DFT results

When orthorhombic GePrRh (Pnma) is calculated with r2SCAN, the volume is 20 Å³/atom.

We ran r2SCAN on Sc6Fe2In (Immm) and found that its volume is 21 Å³/atom.

We ran r2SCAN on Gd2Co7-type Ni7Pr2 and found that its volume is 15 Å³/atom.

We ran revTPSS on beta′-AgZn (Pm-3m) and found that its volume is 15 Å³/atom. As measured, it has a volume of 15.72 Å³/atom (diffraction).